Computed values

monoclinic Ge₂TeSe₄S₂ in C2 (under uniaxial strain of -3% in the [010] direction) was studied in DFT-LDA (remark: without LO-TO splitting), where its maximum zone-center phonon frequency (no LO-TO splitting) equals 321 cm-1. Within DFT (PBEsol), tetragonal V₄PdZn in P4/mmm (constrained to the V₄NiZn lattice) (remark: without LO-TO splitting) is found to have a maximum zone-center phonon frequency (no LO-TO splitting) of 344 cm-1. monoclinic Cu₄AgIn in C2/m (constrained to the Au₄AgIn lattice) was studied in MACE-MPA-0 (machine-learned potential) (remark: without LO-TO splitting), where its maximum zone-center phonon frequency (no LO-TO splitting) equals 126 cm-1. Within DFT (PBEsol), InGa3N4 in R3m (+1.5% shear strain between [1-100] and [11-20]) (remark: without LO-TO splitting) is found to have a maximum zone-center phonon frequency (no LO-TO splitting) of 710 cm-1. monoclinic CaOF in C2/m was studied in DFT (r2SCAN) (remark: without LO-TO splitting), where its maximum zone-center phonon frequency (no LO-TO splitting) equals 897 cm-1. Within DFT (r2SCAN), trigonal ordered Cd₀.₇₅Zn₀.₂₅Se₀.₅Te₀.₅ in P3m1 (remark: without LO-TO splitting) is found to have a maximum zone-center phonon frequency (no LO-TO splitting) of 192 cm-1. Sn2ScSbS5 in R3m was studied in rVV10 (remark: without LO-TO splitting), where its maximum zone-center phonon frequency (no LO-TO splitting) equals 307 cm-1. Within DFT (r2SCAN), Cs3TaS2Po2 in Fmm2 (remark: without LO-TO splitting) is found to have a maximum zone-center phonon frequency (no LO-TO splitting) of 436 cm-1. Within DFT (r2SCAN), orthorhombic ordered Mg₀.₄Cd₀.₄Hg₀.₂Te in Imm2 (under biaxial strain of +0.8% in the (100) plane) (remark: without LO-TO splitting) is found to have a maximum zone-center phonon frequency (no LO-TO splitting) of 248 cm-1. In the lab, Mg2Si (Fm-3m) shows a highest zone-centre phonon of 267 cm⁻¹ (at 300 K). Within DFT-LDA, antifluorite Mg₂Si (remark: without LO-TO splitting) is found to have a maximum zone-center phonon frequency (no LO-TO splitting) of 288 cm-1. Within PET-MAD-S 1.6+D3(BJ) (machine-learned potential), orthorhombic Ra₃BaO₄ in Cmmm (remark: without LO-TO splitting) is found to have a maximum zone-center phonon frequency (no LO-TO splitting) of 345 cm-1. Within DFT (PBEsol), rhombohedral Pb₇SSe₅Te in R3m (remark: without LO-TO splitting) is found to have a maximum zone-center phonon frequency (no LO-TO splitting) of 202 cm-1. tetragonal ScNi₂Si₂ in I4/mmm was studied in DFT (PBEsol) (remark: without LO-TO splitting), where its maximum zone-center phonon frequency (no LO-TO splitting) equals 475 cm-1. Within PET-MAD-S 1.6 (machine-learned potential), orthorhombic Co₄ZrTaSi₄ in Cmmm (remark: without LO-TO splitting) is found to have a maximum zone-center phonon frequency (no LO-TO splitting) of 551 cm-1. AgZn2Al in Pmmn was studied in PET-OMAD-S (machine-learned potential) (remark: without LO-TO splitting), where its maximum zone-center phonon frequency (no LO-TO splitting) equals 262 cm-1. tetragonal TiTa₂Al₂ in P4/mbm was studied in MACE-MPA-0 (machine-learned potential) (remark: without LO-TO splitting), where its maximum zone-center phonon frequency (no LO-TO splitting) equals 422 cm-1. orthorhombic TiCuAl in Imma was studied in DFT (PBEsol) (remark: without LO-TO splitting), where its maximum zone-center phonon frequency (no LO-TO splitting) equals 499 cm-1. In experiments on unstrained NbC (Fm-3m), the zone-centre TO phonon is 17 THz (zone-centre optical mode, TO and LO not distinguished). Within BEEF-vdW, rock-salt NbC in Fm-3m (+2.25% uniaxial strain along [111]) (remark: without LO-TO splitting) is found to have a maximum zone-center phonon frequency (no LO-TO splitting) of 501 cm-1. trigonal ordered In₀.₅Al₂.₅P₂Bi in P3m1 was studied in DFT (PBEsol) (remark: without LO-TO splitting), where its maximum zone-center phonon frequency (no LO-TO splitting) equals 411 cm-1. tetragonal YRu₂GeSi in I4mm (ε_biax = +3% in the (001) plane, all other strains zero) was studied in DFT (r2SCAN) (remark: without LO-TO splitting), where its maximum zone-center phonon frequency (no LO-TO splitting) equals 360 cm-1. Within PET-OMat-S (machine-learned potential), orthorhombic MnCoNi₄ in Pmm2 (under an applied pressure of 20 GPa) (remark: without LO-TO splitting) is found to have a maximum zone-center phonon frequency (no LO-TO splitting) of 341 cm-1. Within PET-MAD-S 1.6 (machine-learned potential), rhombohedral FrRb₂Ag₃P₂ in R-3m (remark: without LO-TO splitting) is found to have a maximum zone-center phonon frequency (no LO-TO splitting) of 303 cm-1. Within r2SCAN+rVV10, ZrW2S5Se in Cm (+2.25% biaxial strain in the (001) plane, other dimensions held) (remark: without LO-TO splitting) is found to have a maximum zone-center phonon frequency (no LO-TO splitting) of 420 cm-1. rhombohedral ZrSn₂S₆ in R-3 (constrained to the ZrSn₂Se₆ lattice) was studied in r2SCAN+D3(BJ) (remark: without LO-TO splitting), where its maximum zone-center phonon frequency (no LO-TO splitting) equals 300 cm-1. tetragonal Cu₂AgZn in P4mm was studied in DFT (PBEsol) (remark: without LO-TO splitting), where its maximum zone-center phonon frequency (no LO-TO splitting) equals 219 cm-1. hexagonal Mg₃PtZn₃Ge₂ in P-62m was studied in hybrid DFT (HSE06) (remark: without LO-TO splitting), where its maximum zone-center phonon frequency (no LO-TO splitting) equals 225 cm-1. PdInAgCu in P4mm was studied in PET-OMAD-S (machine-learned potential) (remark: without LO-TO splitting), where its maximum zone-center phonon frequency (no LO-TO splitting) equals 176 cm-1. Within DFT (PBEsol), trigonal LaAlWO₆ in P312 (remark: without LO-TO splitting) is found to have a maximum zone-center phonon frequency (no LO-TO splitting) of 804 cm-1. Within PET-OMat-S (machine-learned potential), tetragonal Ti₂PdNi₃Al₂ in P-4m2 (remark: without LO-TO splitting) is found to have a maximum zone-center phonon frequency (no LO-TO splitting) of 324 cm-1. Within DFT (r2SCAN), AgCuF6 in R-3 (+2.4% biaxial strain in the (11-20) plane, other dimensions held) (remark: without LO-TO splitting) is found to have a maximum zone-center phonon frequency (no LO-TO splitting) of 507 cm-1. Within rVV10, trigonal ZrPt₂S₂Te₄ in P3m1 (under biaxial strain of +2.25% in the (0001) plane) (remark: without LO-TO splitting) is found to have a maximum zone-center phonon frequency (no LO-TO splitting) of 263 cm-1. orthorhombic BaCaBeSb₂ in Cmc2₁ was studied in DFT (r2SCAN) (remark: without LO-TO splitting), where its maximum zone-center phonon frequency (no LO-TO splitting) equals 359 cm-1.